Calculated properties

According to SevenNet-0 (machine-learned potential), Ga-site Si (Si_Ga) (site 2 of 4) in In3Ga4AlP8 (space group Pm, #6) (1 of 8 replaced) has a ΔE_sub of 0.57 eV.
According to PBEsol, IrCu5Al4 (space group C2/m, #12) has a DOS within ~0.2 eV of E_F of 0.358 states/eV per atom.
According to LDA, SrAlGeH (space group P3m1, #156) has a mean atomic volume of 18.2 Å³/atom.
At the r2SCAN+rVV10 level, Y4AgHg2In (space group R-3m, #166) shows a DOS within ~0.2 eV of E_F of 0.745 states/eV per atom.
According to PBE, a neutral vacancy on the O sublattice (V_O) (3-fold site) in KCuNb2O6 (space group R32, #155) (simulation box of 40 atoms) (remark: doubtful: the moment doesn't fit the electron count, so bands are partly filled on this k-mesh) has a net spin magnetic moment per cell of 0.510 μ_B and a largest on-site spin moment of 0.045 μ_B.
At the LDA level, Nb2Cr2CN (space group P4mm, #99) shows an a-axis lattice constant of 3.021 Å and a c-axis lattice parameter of 7.169 Å.
According to PBEsol+D3, Al4SeS3 (space group P3m1) has a calculated maximum gap around the Fermi energy of 1.181 eV and a calculated energy gap between occupied and unoccupied states of 1.181 eV.
As measured, Zn0.8Mg0.2O (alloy, Fm-3m) has a smallest direct gap of 4.73 eV (film, abstract says band gap). According to LDA, MgZn4O5(100) surface (space group C2/m, #12) (film thickness 13.0 Å) (remark: doubtful: the gap is so narrow that the bands may be crossed or inverted) has a calculated lowest direct bandgap of 0.043 eV.
According to PBEsol, a neutral In vacancy in ScZnInO4 (space group R3m) (28-atom cell, from the pure elements) has a ΔE_f of 8.77 eV.
When SiO2 (amorphous) is measured, the electron affinity is 0.9 eV (300 K, approximate). At the PBE level, SiO2(100) surface (space group Pna21, #33) (film thickness 10.3 Å) shows an EA of 4.72 eV.
According to PET-OMat-S (machine-learned potential), Ni-site Cu (Cu_Ni) (16-fold site) in ZrNi5 (space group F-43m, #216) (1 of 20 replaced) has a ΔE_sub of -0.19 eV.
At the MACE-MPA-0 (machine-learned potential) level, a neutral O vacancy (site 3 of 3) in Si2GeO6 (space group C2) (54-atom cell, from the pure elements) shows a ΔE_f of 5.70 eV.
According to LAK, SrAl4 (space group I4/mmm, #139) has a DOS within ~0.4 eV of E_F of 0.237 states/eV per atom.
According to PBE, Ga2SiTe(11-20) surface (space group P3m1, #156) (film thickness 4.1 Å) has a mean nearest-neighbor separation of 2.469 Å, a height difference between the highest and lowest nuclei in the film of 2.881 Å and a smallest interatomic separation of 2.401 Å.
At the r2SCAN level, Ga-site Hg (Hg_Ga) (site 2 of 2) in Ga2AlN3 (space group P3m1, #156) (1 of 8 replaced) (remark: doubtful: it includes the strain energy of another functional's geometry) shows a ΔE_sub of 5.40 eV.
At the PBE level, a (001) slab of HfSi (t ≈ 8 Å, outermost Hf atoms replaced with Pd) shows a work function of 4.76 eV.
According to HSE06, a sheet of ZrSnS4 (space group P2/m) (1 layer) has an ionisation energy of 7.23 eV.
At the PBE level, MnFe2Co(110) surface (space group P4mm, #99) (film thickness 8.0 Å) shows a net magnetization of 2.19 μ_B/atom.
At the r2SCAN+D3(BJ) level, BiSbTe3 (space group C2/m, #12) shows a calculated VBM–CBM gap of 0.26 eV.
According to rev-vdW-DF2, Pb substituting for Ga (site 1 of 2) in defect chalcopyrite ZnGa2Te4 (space group I-4) (1 in 10) (remark: doubtful: it includes the strain energy of another functional's geometry) has a ΔE_sub of 1.02 eV.
At the PBE+D3(BJ) level, S substituting for Br in Cu2SeBr (space group R3m) (1 in 7) shows a DOS within ~0.4 eV of E_F of 0.563 states/eV per atom.
At the PBE level, a neutral vacancy on the Mn sublattice (V_Mn) in rutile-type MnF2 (simulation box of 24 atoms) (remark: doubtful: the moment doesn't fit the electron count, so bands are partly filled on this k-mesh) shows a net spin magnetic moment per cell of 3.894 μ_B and a largest on-site spin moment of 4.516 μ_B.
According to PBE+D3(BJ), MgCuClBr3 (space group Cm, #8) has a calculated VBM–CBM gap of 0.00 eV.
Experimentally, Co0.75Mn0.25 (alloy, Fm-3m) has a saturation moment per atom of 0.5 μB (magnetisation). According to PBE, MnCo3 (space group Pmmm) has a net magnetization of 1.18 μ_B/atom.